Sr$_{2}$Sn$_{3}$O$_{8}$ (C2/m) | B3LYP | θ$_{D}$^el: 389.8 K
Be$_{2}$CdPbSe$_{4}$ (I$\bar{4}$) | HSE06 hybrid DFT | cell volume per atom: 23.8 Å^3/atom
Be2HgZnTe4 (Cm) | SevenNet-l3i5 (machine-learned potential) (remark: without LO-TO splitting) | maximum zone-center phonon frequency (no LO-TO splitting): 389 cm^-1
Y$_{3}$GaSe$_{2}$ (Immm), under biaxial strain of -2% in the (001) plane | PET-OMAD-S (machine-learned potential) (remark: without LO-TO splitting) | maximum zone-center phonon frequency (no LO-TO splitting): 223 cm^-1
TiV$_{2}$MoO$_{6}$ (R3), under biaxial strain of +2.4% in the (11$\bar{2}$0) plane | r2SCAN+rVV10 (remark: doubtful) | total magnetic moment per atom: 0.20 μ_B/atom
rubidium indium molybdate (RbInMo$_{2}$O$_{8}$) (P$\bar{3}$m1) | HSE06 hybrid DFT | calculated band gap: 5.85 eV
CuAlBi (P6$_{3}$mc) | r2SCAN meta-GGA | D(E) averaged from about 0.2 eV below to about 0.2 eV above E$_{F}$: 0.372 states/eV per atom
ZnY$_{3}$C (Pm$\bar{3}$m) | r2SCAN meta-GGA | cell volume per atom: 23.3 Å^3/atom
CsLi$_{2}$Au$_{3}$Br$_{6}$ (C2/m) | r2SCAN meta-GGA | relative permittivity ε$_{r}$ (electronic contribution, averaged over directions): 3.288 | polarization-averaged long-wavelength refractive index: 1.813
Ag$_{2}$HgSnS$_{4}$ (I$\bar{4}$2m) | DFT-LDA (remark: doubtful: it includes the strain energy of another functional's geometry) | E$_{form}$: -0.28 eV atom⁻¹
AgCuZnSiSe$_{4}$ (I$\bar{4}$) | SOGGA11 | average electron effective mass: 0.12 m_e
Al$_{3}$GaC$_{2}$O$_{2}$ (Fmm2), +1.6% axial strain in the [010] direction | r2SCAN meta-GGA | total (electronic + ionic) dielectric constant: 12.5
Ta3WCo2 (Fmm2) | HSE06 hybrid DFT (remark: without LO-TO splitting) | maximum zone-center phonon frequency (no LO-TO splitting): 360 cm^-1
zircon-type LuVO4 (I41/amd) | DFT (PBEsol) | lowest optical phonon frequency at Γ (imaginary shown as negative): 92.97 cm^-1
In2Ga2P3Sb (R3m), on the lattice of In2Ga2As3Sb | r2SCAN meta-GGA | mean distance to the closest neighbouring atom: 2.552 Å | mean bond length between the P site and its 4 nearest neighbours: 2.584 Å
L12 ZrRh$_{3}$ | HSE06 hybrid DFT | cell volume per atom: 15.0 Å^3/atom [measured: volume = 15.06 Å³/atom (diffraction)]